Benchmark for Zr6BI12 (R-3)

Lattice constant c
- calculated, DFT (r2SCAN): 10.25 Å
- lab: 9.986 Å (diffraction)

Lattice constant a
- calculated, DFT (r2SCAN): 14.84 Å
- lab: 14.534 Å (diffraction)

Volume
- calculated, r2SCAN+rVV10: 32.59 Å³/atom
- lab: 32.05 Å³/atom (diffraction)